r2SCAN meta-GGA predicts that scandium tungsten nitride (Sc7WN9) (No. 149) has a calculated band gap of 0.6 eV. G0W0 with spin-orbit coupling gives Be27PoS26 (P3m1) a calculated band gap of 3.7 eV. HSE06 hybrid DFT predicts that scandium carbide (Sc4C3) (No. 65) has a calculated band gap of 0.0 eV. HSE06 hybrid DFT predicts that silver mercury nickel fluoride (Ag2Hg4Ni3F30) (No. 2) has a calculated band gap of 3.1 eV. r2SCAN+U predicts that BiNiO3 (bismuth nickel oxide) (No. 146) has a calculated band gap of 0.9 eV. Experimentally, BiNiO3 (triclinic distorted perovskite, P-1) has a band gap of 1.1 eV (powder, soft X-ray emission and absorption). HSE06 hybrid DFT predicts that Ba3Y2O5F2 (No. 139) has a calculated band gap of 5.2 eV. r2SCANh gives TiSi2O6 (No. 15) a calculated band gap of 4.9 eV. r2SCAN+rVV10 predicts that potassium hafnium nitride (KHf4N5) (No. 166) has a calculated band gap of 0.0 eV. HSE06 hybrid DFT predicts that Y4NiO7 (C2/m) has a calculated band gap of 3.0 eV. r2SCAN meta-GGA predicts that K2NbO3Cl (No. 107) has a calculated band gap of 2.1 eV. HSE06 hybrid DFT predicts that BaCeGd11Cu3O24 (No. 1) has a calculated band gap of 2.3 eV. DD-RSH-CAM with spin-orbit coupling predicts that magnesium tungsten nitride (MgWN2) (No. 160) has a calculated band gap of 1.6 eV. r2SCAN+rVV10 gives WTeSe (No. 187) a calculated band gap of 0.6 eV. GW (G₀W₀@r2SCAN) gives 51R-carborundum a calculated band gap of 3.3 eV. As measured, SiC (2H, P63mc) has a band gap of 3.3 eV. GW (G₀W₀@r2SCAN) predicts that wolframite-type ScTaO4 (P2/c) has a calculated band gap of 6.3 eV. HSE06 hybrid DFT predicts that Na2ScInSe4 (P2/m) has a calculated band gap of 1.5 eV. HSE06 with spin-orbit coupling predicts that W3SeS5 (No. 9) has a calculated band gap of 1.5 eV. r2SCANh predicts that CaY2Co2Si3O12 (No. 142) has a calculated band gap of 3.5 eV. HSE06 hybrid DFT predicts that PbCu2SiS4 (No. 40) has a calculated band gap of 2.2 eV. Experimentally, PbCu2SiS4 (α, trigonal) has a band gap of 1.69 eV. HSE06 hybrid DFT gives titanium tin oxide (Ti2SnO6) (No. 162) a calculated band gap of 3.5 eV. HSEsol predicts that NaBi7Cu7RuO8Se8 (No. 6) has a calculated band gap of 0.9 eV. DD-r2SCANH with spin-orbit coupling gives Cu3TaSe2S2 (No. 35) a calculated band gap of 2.9 eV. r2SCAN meta-GGA predicts that HoOs2B2 (Fddd) (remark: 4f levels left out) has a calculated band gap of 0.0 eV. G0W0 with spin-orbit coupling predicts that As2S3 (arsenious sulfide) (No. 31) has a calculated band gap of 3.2 eV. In experiments on As2S3 (amorphous), the optical gap is 2.27 eV.